Simulation summary

1. tetragonal Fe3Pt2Co3 (P-4m2): DFT-LDA magnetization M 1.66 μB/atom
2. cubic double perovskite Ba2ZnReO6: DFT (PBE) magnetization M 0.10 μB/atom [observed: net moment = 0.024 μB/atom (roughly, the net moment of a canted ferromagnet, at 2 K, by SQUID magnetometry, on a polycrystal)]
3. orthorhombic MnTiO2Br2 (Pmm2): DFT-LDA magnetization M 0.83 μB/atom
4. hexagonal NaNiO2 (P6_3/mmc): DFT (r2SCAN) magnetization M 0.25 μB/atom
5. orthorhombic Ni5FeSn2 (Amm2), at p = 15 GPa: rVV10 magnetization M 0.30 μB/atom
6. tetragonal NdInOS (P4/nmm), in the NdNaOS lattice: DFT (PBEsol) magnetization M 0.70 μB/atom
7. orthorhombic CrMnSi2 (Pmn2_1), in the TiMnSi2 lattice: DFT-LDA magnetization M 0.66 μB/atom
8. hexagonal Fe2Si (P6_3/mmc): BLYP magnetization M 1.04 μB/atom
9. Co3Fe (P-3m1): DFT (PBEsol) magnetization M 1.80 μB/atom
10. trigonal Ti5TaC4 (P3m1): r2SCAN+rVV10 magnetization M 0.10 μB/atom
11. orthorhombic Ni2OSBr2 (Pmm2), at p = 4.5 GPa: rev-vdW-DF2 magnetization M 0.07 μB/atom
12. post-perovskite CaIrO3, at p = 8 GPa: optB88-vdW (remark: doubtful) magnetization M 0.04 μB/atom [observed: CaIrO3 (Cmcm) at ambient pressure: saturation moment per atom = 0.008 μB (polycrystal, 5 K, SQUID magnetometry)]
13. sarcopside-type Ni3P2O8: mBJ magnetization M 0.46 μB/atom
14. VPBr, sheet: DFT (r2SCAN) magnetization M 0.20 μB/atom
15. orthorhombic Fe14CoNi (Cmmm), +1% biaxial strain parallel to (001): DFT (PBEsol) magnetization M 2.22 μB/atom
16. orthorhombic Fe3NiP2 (Pmc2_1): DFT (PBE) magnetization M 0.56 μB/atom